DFT (PBEsol) run on orthorhombic InGaSb2 [Ima2] finished: density = 5.629 g/cm³, mean distance to the nearest neighbour = 2.697 Å, lattice constant a = 8.940 Å, lattice constant b = 8.949 Å, lattice constant c = 12.63 Å
DFT (PBE) run on rhombohedral LiHTaNbO6 [R3] finished: density = 5.612 g/cm³, mean distance to the nearest neighbour = 1.762 Å, lattice constant a = 5.163 Å, lattice constant c = 14.53 Å, mean distance from the H site to its 12 nearest neighbours = 2.555 Å
DFT (PBE) run on rhombohedral BiAgS2 [R-3m] finished: density = 7.011 g/cm³, mean distance to the nearest neighbour = 2.811 Å, lattice constant a = 4.047 Å, lattice constant c = 19.08 Å, mean distance from the Ag site to its 6 nearest neighbours = 2.796 Å [expt.: a = 4.07, c = 19.06 Å (β, matildite); BiAgS2 (matildite, P-3m1): density 6.99 g/cm³ (calculated from X-ray cell)]
DFT (PBEsol) run on Al4Te2SeS [Cm] finished: density = 4.131 g/cm³, mean distance to the nearest neighbour = 2.521 Å, lattice constant a = 11.03 Å, lattice constant b = 6.212 Å, lattice constant c = 7.772 Å, β of the conventional cell = 134.3 °
DFT (PBEsol) run on monoclinic MgCdS2 [Cm] finished: density = 3.530 g/cm³, mean distance to the nearest neighbour = 2.463 Å, lattice constant a = 13.47 Å, lattice constant b = 4.070 Å, lattice constant c = 7.003 Å, β of the conventional cell = 100.2 °
DFT (PBE) run on Nb4AlN5 [C2/m] finished: density = 7.486 g/cm³, mean distance to the nearest neighbour = 2.095 Å, lattice constant a = 10.45 Å, lattice constant b = 3.047 Å, lattice constant c = 7.472 Å, β of the conventional cell = 119.0 °
DFT (PBE) run on GaInN2 [P-4m2] finished: density = 6.388 g/cm³, mean distance to the nearest neighbour = 2.040 Å, lattice constant a = 3.378 Å, lattice constant c = 4.841 Å, mean distance from the In site to its 4 nearest neighbours = 2.164 Å
DFT (PBEsol) run on TiVRe [Imma] finished: density = 10.47 g/cm³, mean distance to the nearest neighbour = 2.654 Å, lattice constant a = 4.997 Å, lattice constant b = 5.090 Å, lattice constant c = 7.110 Å, mean distance from the Ti site to its 16 nearest neighbours = 2.987 Å
DFT (PBEsol) run on hexagonal ZnSe [P6_3/mmc] finished: density = 6.493 g/cm³, mean distance to the nearest neighbour = 2.643 Å, lattice constant a = 3.748 Å, lattice constant c = 6.069 Å, mean distance from the Zn site to its 8 nearest neighbours = 2.741 Å [expt.: ZnSe (F-43m): density 5.27 g/cm³ (300 K)]
DFT (PBE) run on tetragonal Sn2SrPbO6 [P4/mmm] finished: density = 7.485 g/cm³, mean distance to the nearest neighbour = 2.224 Å, lattice constant a = 4.115 Å, lattice constant c = 8.231 Å, shortest distance from Pb to another atom = 2.910 Å
DFT (PBE) run on In2GaAlP4 [P3m1] finished: density = 3.966 g/cm³, mean distance to the nearest neighbour = 2.449 Å, lattice constant a = 4.040 Å, lattice constant c = 13.34 Å, mean distance from the P site to its 4 nearest neighbours = 2.485 Å
DFT (PBE) run on orthorhombic CuPt [Cmmm] finished: density = 15.18 g/cm³, mean distance to the nearest neighbour = 2.612 Å, lattice constant a = 2.750 Å, lattice constant b = 4.632 Å, lattice constant c = 4.443 Å, mean distance from the Pt site to its 14 nearest neighbours = 2.826 Å [expt.: CuPt (hongshiite, R-3m): density 15.63 g/cm³]
DFT (PBEsol) run on TiHfO4 [F-43m] finished: density = 2.992 g/cm³, mean distance to the nearest neighbour = 1.828 Å, lattice constant a = 8.638 Å, mean distance from the Hf site to its 4 nearest neighbours = 1.933 Å [expt.: TiHfO4 (Pbcn): density 7.21 g/cm³]
DFT (PBEsol) run on Sb [P4/mmm] finished: density = 7.035 g/cm³, mean distance to the nearest neighbour = 3.047 Å, lattice constant a = 3.071 Å, lattice constant c = 3.047 Å, mean distance from the Sb site to its 6 nearest neighbours = 3.063 Å [expt.: Sb (α (rhombohedral), R-3m): density 6.697 g/cm³ (299 K)]
DFT (PBEsol) run on monoclinic SrCaO4 [C2/m] finished: density = 3.953 g/cm³, mean distance to the nearest neighbour = 1.793 Å, lattice constant a = 5.539 Å, lattice constant b = 4.758 Å, lattice constant c = 6.112 Å, β of the conventional cell = 90.11 °
DFT (PBE) run on rhombohedral AlYO3 [R3] finished: density = 4.415 g/cm³, mean distance to the nearest neighbour = 1.988 Å, lattice constant a = 5.198 Å, lattice constant c = 15.80 Å [expt.: AlYO3 (perovskite, Pnma): density 5.37 g/cm³ (single crystal)]
DFT (r2SCAN) run on rhombohedral InBBi2 [R3m] finished: density = 8.243 g/cm³, mean distance to the nearest neighbour = 2.551 Å, lattice constant a = 3.647 Å, lattice constant c = 28.51 Å, mean distance from the Bi site to its first shell of neighbours = 2.330 Å
DFT (PBEsol) run on trigonal In3NSb2 [P3m1] finished: density = 6.046 g/cm³, mean distance to the nearest neighbour = 2.495 Å, lattice constant a = 4.207 Å, lattice constant c = 10.79 Å, mean distance from the N site to its 4 nearest neighbours = 2.386 Å
rev-vdW-DF2 run on monoclinic SnGe3O4 [Pm] finished: density = 4.970 g/cm³, mean distance to the nearest neighbour = 1.959 Å, lattice constant a = 4.631 Å, lattice constant b = 3.148 Å, lattice constant c = 9.184 Å, β of the conventional cell = 90.86 °
DFT (PBE) run on hexagonal close-packed W finished: density = 18.44 g/cm³, mean distance to the nearest neighbour = 2.778 Å, lattice constant a = 2.778 Å, lattice constant c = 4.954 Å, mean distance from the W site to its 12 nearest neighbours = 2.865 Å [expt.: W (Im-3m): density 19.3 g/cm³ (bulk)]
DFT (PBEsol) run on Cd4Se3Te [P3m1] finished: density = 5.693 g/cm³, mean distance to the nearest neighbour = 2.658 Å, lattice constant a = 4.378 Å, lattice constant c = 14.30 Å, mean distance from the Cd site to its 4 nearest neighbours = 2.683 Å
PBE+D3(BJ) run on ZrPtS2Se2 [P-3m1] finished: density = 6.833 g/cm³, mean distance to the nearest neighbour = 2.537 Å, lattice constant a = 3.634 Å, lattice constant c = 10.80 Å, mean distance from the Zr site to its 6 nearest neighbours = 2.668 Å
DFT (r2SCAN) run on δ-YH2 [Fm-3m] finished: density = 4.299 g/cm³, mean distance to the nearest neighbour = 2.251 Å, lattice constant a = 5.198 Å, mean distance from the Y site to its 8 nearest neighbours = 2.251 Å [expt.: density 4.3 g/cm³, a = 5.2 Å (fcc (beta phase, fluorite type), 300 K, quoted from earlier experiments)]
DFT (r2SCAN) run on rutile SnO2 [P4_2/mnm] finished: density = 6.869 g/cm³, mean distance to the nearest neighbour = 2.062 Å, lattice constant a = 4.766 Å, lattice constant c = 3.208 Å, shortest distance from Sn to another atom = 2.062 Å [expt.: density 6.992 g/cm³ (cassiterite, tetragonal, X-ray), a = 4.74 Å]